Calculated properties

r²SCAN+U predicts that tetragonal MnMgO2 (space group I4_1/amd, tetragonal) has a D_calc of 4.54 g/cc and a ΔE vs. competing phases of 23 meV per atom.
r²SCANh predicts that triclinic SnAl8In8Cu16S31 (space group P1, triclinic) has a calculated energy gap of 0.85 eV.
DFT (r2SCAN) predicts that monoclinic Ba2Sb2O5 (space group P2_1/m, monoclinic) has a formation energy of -2.27 eV/atom.
hybrid DFT (HSE06) gives monoclinic TiAl2AgLiSi3O12 (space group P2_1, monoclinic) a calculated energy gap of 5.36 eV.
In the lab, Cu2V2O7 (C2/c) shows a bulk modulus of 53.9 GPa (single crystal, single-crystal X-ray diffraction in helium). r²SCAN+U+rVV10 gives beta-copper divanadate a bulk elastic modulus of 84 GPa.
DFT (r2SCAN) gives cubic Ga16Co15Mo16 (space group I-43m, cubic) a bulk elastic modulus of 196 GPa.
r²SCAN+rVV10 gives tetragonal Ge9Se16F4 (space group I-4, tetragonal) a modulus of rigidity of 11 GPa and a Young's modulus (Y) of 27 GPa.
evGW0 gives rhombohedral AuYO2 (space group R-3m, rhombohedral) a calculated energy gap of 4.40 eV.
DFT (r2SCAN) gives tetragonal Bi2Cu3Zr6Sb7 (space group P-4m2, tetragonal) a magnetic moment of 0.00 μB per atom.
DFT (r2SCAN) predicts that tetragonal W2O7 (space group I-4, tetragonal) has a modulus of rigidity of 44 GPa and a Young's modulus (Y) of 116 GPa.
DFT (r2SCAN) gives a (310)-oriented surface of orthorhombic BiAc2O2 (space group Cmce, orthorhombic) a surface energy γ of 0.78 J m⁻².
r²SCAN+rVV10 gives monoclinic ZnHg2Te3 (space group Cc, monoclinic) a bulk elastic modulus of 46 GPa.
r²SCAN+rVV10 predicts that trigonal ZnBe3Po4 (space group P3m1, trigonal) has a mean atomic volume of 26.5 Å³/atom.
DFT (r2SCAN) predicts that monoclinic neodymium(III) iodate (space group P2_1/c, monoclinic) has a single-particle level of the hole polaron measured from the VBM of 1.83 eV and a STH binding energy of 0.54 eV.
DFT-PBEsol predicts that monoclinic Ti3Hf3C2N3 (space group Cm, monoclinic) has a mean atomic volume of 11.7 Å³/atom.
DFT (r2SCAN) predicts that CoNi2OsRhIr2Pt3 (space group P4mm) (remark: the magnetic order is undecided) has a magnetic moment of 0.00 μB per atom.
r²SCANh gives trigonal Ga16As15I (space group P3m1, trigonal) a formation energy of -0.40 eV/atom.
r²SCAN+rVV10 predicts that monoclinic Ga12SbAs4P7 (space group Cm, monoclinic) has a magnetic moment of 0.00 μB per atom.
DFT (r2SCAN) gives a (0001)-oriented surface of rhombohedral K2CaS2O8 (space group R-3m, rhombohedral) an ionization potential (IP) of 4.84 eV.
DFT (r2SCAN) predicts that the (001) surface of Mn2Co2Ni2SnGe (space group Amm2) has a surface energy γ of 1.43 J m⁻².
r²SCANh predicts that Cs6W2O9 (space group Fm-3m) has a magnetic moment of 0.00 μB per atom.
r²SCAN+rVV10 predicts that RbY2AgSe4 (space group Cmcm) (elements: metals) has a lowest antisite pair formation energy of 1.88 eV.
DFT (r2SCAN) predicts that Mo5TcGe6Si6 (space group P2/c) has a mean atomic volume of 14.1 Å³/atom.
DFT (r2SCAN) predicts that litidionite (CuNaKSi4O10) has a bulk elastic modulus of 49 GPa.